platinum (R-3m, no. 166) by r²SCAN+D3(BJ) → density of states within about 0.2 eV of the Fermi level 1.689 states/eV per atom, mean Fermi velocity 3.822 10⁵ m/s, Drude plasma energy (mean over directions) 7.760 eV, Drude plasma energy (in the basal plane) 8.264 eV, Drude plasma energy (along c) 6.640 eV, resistivity times mean free path, ρλ (mean over directions) 4.333 10⁻¹⁶ Ω m²; vs measured: Pt (Fm-3m): plasma energy 5.1 eV; Pt (fcc, Fm-3m): plasma energy 5.15 eV (optical)
MgHfZrIn (P2/m) by DFT (LDA) (remark: doubtful: it includes the strain energy of another functional's geometry) → energy of mixing from MgZr2In and MgHf2In in the P4/mmm structure -0.475 meV/atom
CsScGeBr6 (P312, no. 149) by DFT-PBEsol → theoretical smallest direct gap 2.746 eV
GeSi2 (Imma, no. 74), uniaxially strained by +1% along [010], zero transverse strain by r²SCAN0 → theoretical band gap 1.78 eV
NiSnGe (F-43m) by optPBE-vdW → formation energy -0.10 eV per atom
silicon phosphide (C2/m, no. 12) by HSE06+D3(BJ) → volume 19.1 Å³ per atom; vs measured: SiP (Cmc21): volume 20.64 Å³/atom (293 K, diffraction)
zinc-blende Si0.5Ge0.5, (111) plane strained biaxially by +1.2% by WC → volume 21.8 Å³ per atom
Sr3Fe2PbO9 (P-3m1, no. 164) by mBEEF (remark: doubtful: it includes the strain energy of another functional's geometry) → formation energy -2.07 eV per atom
HfTi2GeO8 (Cmm2) by DFT-r2SCAN → volume 10.7 Å³ per atom
AgPbAlTe3 (Cm) by DFT-PBEsol → lowest optical phonon at the zone centre (negative if imaginary) 27.90 cm⁻¹
cesium hexafluoroplatinate(IV) (Fm-3m, no. 225) by rev-vdW-DF2 (remark: doubtful: it includes the strain energy of another functional's geometry) → formation energy -2.30 eV per atom
Ba2Al (I4/mmm, no. 139) by DFT-r2SCAN (remark: without LO-TO splitting) → highest zone-center phonon 168 cm⁻¹
LiVPtZn (F-43m, no. 216) by PET-OMat-S (machine-learned potential) → lowest optical phonon at the zone centre (negative if imaginary) 184.3 cm⁻¹
bromine (R-3m, no. 166) by PET-MAD-S 1.6+D3(BJ) (machine-learned potential) → lowest optical phonon at the zone centre (negative if imaginary) -27.37 cm⁻¹
CuAgHgSnS4 (I-4) by DFT-PBEsol → lowest optical phonon at the zone centre (negative if imaginary) 33.86 cm⁻¹
Ba2CdGa2O6 (C2/m) by BEEF-vdW → formation energy -2.01 eV per atom
Sb2S2Se (R-3m, no. 166) by rev-vdW-DF2 → bulk modulus 40 GPa
Nb6PdGa (Pm-3, no. 200) by DFT-HSE06 → theoretical band gap 0.00 eV
PtAl3 (P21/m) by DFT-r2SCAN → volume 15.5 Å³ per atom
epsilon-Cu3Sn (Pmmn) by DFT-r2SCAN (remark: doubtful: two programs disagree under PBEsol) → longest distance from Cu to its first shell of neighbours 2.961 Å
BaPb2V6O18 (C2) by DFT-r2SCAN → lowest optical phonon at the zone centre (negative if imaginary) 31.75 cm⁻¹
radium telluride (Fm-3m, no. 225) by PET-MAD-S 1.6+D3(BJ) (machine-learned potential) → volume 47.1 Å³ per atom
LaMnBiO6 (P312, no. 149) by DFT-PBEsol (remark: not the ground state) → electron effective mass 0.57 electron masses
YRe2Ga2C (P4/mmm) by DFT-PBEsol → density of states within about 0.2 eV of the Fermi level 0.437 states/eV per atom, shear modulus (Hill average) 95.88 GPa, Young's modulus (Hill average) 246.6 GPa, elastic constant C11 459.4 GPa, elastic constant C12 83.89 GPa, elastic constant C13 103.9 GPa
RaCaBr4 (C2/m, no. 12) by PET-MAD-S 1.6 (machine-learned potential) → volume 35.6 Å³ per atom
CaZrGa (P4/nmm) by PET-MAD-S 1.6 (machine-learned potential) → shear modulus (Hill average) 25.77 GPa, Young's modulus (Hill average) 66.36 GPa, elastic constant C11 85.06 GPa, elastic constant C12 26.05 GPa, elastic constant C13 42.19 GPa, elastic constant C33 78.69 GPa
FePt2Sb (I4/mmm, no. 139) by PBEsol+DMFT → theoretical band gap 0.00 eV
Nb2As (I4/mmm) by PET-OMat-S (machine-learned potential) → lowest optical phonon at the zone centre (negative if imaginary) 86.82 cm⁻¹
B19 TiAu (Pmma), +0.5% biaxial strain in the (001) plane by EAM (force field) (remark: without LO-TO splitting) → highest zone-center phonon 212 cm⁻¹
Ti2NbC2Si (P-6m2, no. 187) by DFT-r2SCAN → phonon-limited resistivity at 300 K 56.6 μΩ cm
Ca2Au (I4/mmm, no. 139), in the unit cell of Ca2Rh by DFT-PBEsol → mean Fermi velocity 5.141 10⁵ m/s, Drude plasma energy (mean over directions) 5.226 eV, Drude plasma energy (in the basal plane) 5.200 eV, Drude plasma energy (along c) 5.280 eV, resistivity times mean free path, ρλ (mean over directions) 12.22 10⁻¹⁶ Ω m², resistivity times mean free path, ρλ (in the basal plane) 12.29 10⁻¹⁶ Ω m²
PdNiAuSn (I-4m2, no. 119) by revTPSS → density of states within about 0.2 eV of the Fermi level 0.554 states/eV per atom, mean Fermi velocity 6.185 10⁵ m/s